Simulation summary

- rhombohedral Hg3Mg2Se5 (mercury magnesium selenide) (R3m, no. 160): DFT-PBEsol cell volume per atom 27.8 Å3/atom
- orthorhombic MgPb2S2Se (Immm, no. 71): LAK cell volume per atom 25.6 Å3/atom
- FeB-type MnB (Pnma), +1% biaxial strain in the (100) plane: r²SCAN+rVV10 density of states within about 0.2 eV of the Fermi energy 0.212 states/eV per atom, spin polarization P close to the Fermi level -20.81 %, largest atomic spin magnetic moment 2.231 Bohr magnetons
- tetragonal Ti2TaLi intermetallic (P4/mmm, no. 123), on the lattice of Ti2TaZn: DFT-r2SCAN ρ0λ within the basal plane 7.522 10⁻¹⁶ Ω m², (ρλ)_c 13.27 10⁻¹⁶ Ω m²
- orthorhombic KH2I (Pmmn, no. 59): BEEF-vdW (remark: doubtful: it relaxed to a cell whose proportions differ from the given one's by over 8%) formation enthalpy -0.83 eV atom⁻¹
- orthorhombic Ba2Au2Sn intermetallic (Immm, no. 71), +1.5% biaxial strain in the (100) plane: DFT-r2SCAN density of states within about 0.2 eV of the Fermi energy 0.301 states/eV per atom, strain energy 2.515 meV/atom, half-trace of the in-plane stress tensor (compression negative) 0.908 GPa
- cubic Ca4Ga6O13 (calcium gallium oxide) (I-43m, no. 217): DFT-r2SCAN (remark: without LO-TO splitting) top zone-centre optical mode 753 1/cm
- orthorhombic MgSc2In intermetallic (Cmcm, no. 63): optB88-vdW density of states within about 0.2 eV of the Fermi energy 0.809 states/eV per atom
- hexagonal Ge3C (P-6m2, no. 187): DFT-PBEsol (remark: without LO-TO splitting) top zone-centre optical mode 796 1/cm
- MgZnS2 (P-4m2), +2% biaxial strain in the (001) plane, other dimensions held: DFT-r2SCAN average nearest-neighbor distance 2.404 Å, smallest first-neighbour distance of zinc 2.384 Å, maximum first-shell Zn–neighbour separation r_max 2.384 Å
- AgCuAl4 (P4/mcc), on the lattice of IrCuAl4: DFT-PBEsol phonon contribution to the basal-plane electrical resistivity at 300 K 10.76 uOhm cm, ρc (phonon-limited, 300 K) 8.133 uOhm cm, λe-ph 0.593, mean free path of electrons at 300 K 9.447 nm
- Sc4IrAu (P4/mmm): DFT-r2SCAN (remark: doubtful) cell volume per atom 20.9 Å3/atom
- trigonal Sn2S2SeTe (P3m1, no. 156), -1% uniaxial strain along [1-100]: r²SCAN+D3(BJ) lowest optical-branch frequency at the BZ center (negative for an imaginary mode) 22.55 1/cm
- hexagonal SrGa2 intermetallic (P6/mmm, no. 191), on the lattice of LaGa2: r²SCAN+SOC density of states within about 0.2 eV of the Fermi energy 0.467 states/eV per atom, average vF 4.981 10⁵ m/s
- W2Co3Al (Cmmm), -3.6% biaxial strain in the (001) plane, other dimensions held: PET-OMat-S (machine-learned potential) (remark: without LO-TO splitting) top zone-centre optical mode 481 1/cm
- HfTiZrNi4Sb4 (I-4): DFT-r2SCAN maximum zone-centre vibrational frequency of the computational cell 258.4 1/cm, E_mix (ref. Hf2ZrNi4Sb4 and Ti2ZrNi4Sb4, both I-42m) 1.982 meV/atom
- Ti7MnGe4 (C2/m): DFT (LDA) (remark: doubtful: it includes the strain energy of another functional's geometry) formation enthalpy -0.65 eV atom⁻¹
- orthorhombic Sr4SeTe3 (Cmmm, no. 65): DFT-r2SCAN ρ_calc 4.688 g/cc, average nearest-neighbor distance 3.266 Å, a 9.342 Å, cell parameter along the b axis 13.20 Å, lattice parameter c 4.665 Å, average nearest-neighbor distance at the 6-coordinate Sr site 3.302 Å
- SiSe2 (P63mc): rVV10 cell volume per atom 22.3 Å3/atom [observed: SiSe2 (Ibam): volume = 28.25 Å³/atom (diffraction)]
- tetragonal Li3ReO4 (lithium rhenium oxide) (I-42m, no. 121), at 10 GPa: evGW0@r²SCAN calculated Eg 2.35 eV
- orthorhombic Pb3HgSeTe3 (Amm2, no. 38): PET-MAD-S 1.6 (machine-learned potential) (remark: without LO-TO splitting) top zone-centre optical mode 139 1/cm
- orthorhombic TaRu4Al3 intermetallic (Pmmm, no. 47): DFT-PBEsol cell volume per atom 13.8 Å3/atom
- rhombohedral GaTe (gallium telluride) (R-3m, no. 166), -0.75% uniaxial strain along [11-20]: r²SCAN+D3(BJ) lowest optical-branch frequency at the BZ center (negative for an imaginary mode) 48.56 1/cm
- tetragonal MgSc2Hf intermetallic (P4/mmm, no. 123): DFT-PBEsol formation enthalpy -0.03 eV atom⁻¹